DFT results

FeNi$_2$Zn [P4/mmm] was studied in r2SCAN, where its magnetisation μ$_{0M}$ equals 0.99 T and its spin polarization at the Fermi level equals -43 %.
Within r2SCAN, La$_3$Cu$_2$Ga$_4$ [C2/m] is found to have a theoretical density of 6.71 g/cc.
Within r²SCAN+rVV10, C$_5$H$_{11}$GdO$_8$ [P2$_1$/m] is found to have a depth of the other spin channel's band edge below the valence band maximum of 0.11 eV and an opposite-spin conduction band edge above the CBM of 0.29 eV.
Within r²SCAN shifted to the HSE06 gap, In$_4$Sb$_2$S$_9$ [P-3c1] is found to have a theoretical absorption onset energy minus bandgap of 0.13 eV, a direct-transition absorption onset at α = 10 × 10⁴ cm⁻¹ of 2.01 eV, a direct-transition absorption coefficient α(589 nm) of 12 per μm and an ideal PCE at 0.5 μm absorber thickness (direct transitions only) of 27.2 %.
Within r²SCAN+U, Cs3NpO2Cl4 [C2/c] is found to have an atomic volume of 32.7 Å³ per atom. In experiments on it, the volume is 31.91 Å³/atom (diffraction).
PbB$_{12}$H$_{12}$ [P31c] was studied in r2SCAN, where its effective mass of conduction electrons within the a–b plane equals 1.4 mₑ and its electron effective mass along c equals 1.2 mₑ.
Sc$_2$ZnIn [Fm-3m] was studied in r2SCAN, where its magnetisation μ$_{0M}$ equals 0.022 T and its spin polarization at the Fermi level equals -1 %.
Hg$_3$SnTe$_2$F$_6$ [C2/m] was studied in r²SCAN+rVV10, where its mercury 5d occupation number per atom equals 9.9, its centre of gravity of the occupied Hg 5d states with respect to the top of the valence band equals -5.40 eV, its tin 5s occupation number per atom equals 0.5, its centre of gravity of the occupied Sn 5s states with respect to the top of the valence band equals -6.83 eV, its tin 5p occupation number per atom equals 0.7 and its centre of gravity of the occupied Sn 5p states with respect to the top of the valence band equals -4.31 eV.
Cs$_2$Bi$_2$Al$_2$O$_7$ [P-3m1] was studied in r²SCAN shifted to the HSE06 gap, where its index of refraction at 589 nm for light polarized perpendicular to the c-axis equals 1.86 and its refractive index n in the crystallographic c direction at λ = 589 nm equals 1.81.
The 119Sn Mössbauer spectrum of MnRhPdSn [I-4m2] was studied in r2SCAN, where its Sn Mössbauer shift δ (w.r.t. CaSnO$_3$ or SnO$_2$) equals 1.33 mm/s, its Sn Mössbauer ΔE$_Q$ equals -0.10 mm/s, its main component V$_{zz}$ of the EFG tensor at Sn equals 1.23 ×10²¹ V/m² and its EFG asymmetry parameter η at the Sn site equals 0.00.
Within r2SCAN, SbP$_2$O$_7$ [Pna2$_1$] is found to have an E$_f$ of -2.06 eV/atom.
Ta2Nb3Ru [Cmmm] was studied in r2SCAN, where its elastic constant C$_{44}$ equals 77.6 GPa, its elastic constant C$_{55}$ equals 74.1 GPa and its elastic constant C$_{66}$ equals 91.7 GPa.
CuAgZn [P4/nmm] was studied in r2SCAN, where its average volume of copper atoms by Bader partitioning equals 12.3 Å3, its average volume of silver atoms by Bader partitioning equals 17.5 Å3 and its average volume of zinc atoms by Bader partitioning equals 12.5 Å3.
AgCuF$_5$ [P-1] was studied in r²SCAN+U, where its average volume of silver atoms by Bader partitioning equals 14.4 Å3, its average volume of copper atoms by Bader partitioning equals 8.2 Å3 and its average volume of fluorine atoms by Bader partitioning equals 14.4 Å3.
Within r2SCAN, Au6Zn [P4/mmm] is found to have a free-carrier plasma frequency of 6.33 eV, an rms band velocity at the Fermi level of 10.5 ×10⁵ m/s, a ρ·λ of 13.8 ×10⁻¹⁶ Ω m², a lowest free-carrier plasma energy of 6.06 eV, a ħω_p (max) of 6.84 eV and a product of resistivity and electron mean free path along the most favourable axis of 11.9 ×10⁻¹⁶ Ω m².
MgHfAu$_6$ [C2/m] was studied in r2SCAN, where its Hf 5d partial density of states at the Fermi level per eV per Hf atom equals 0.83 and its Au 5d partial density of states at the Fermi level per eV per Au atom equals 0.075.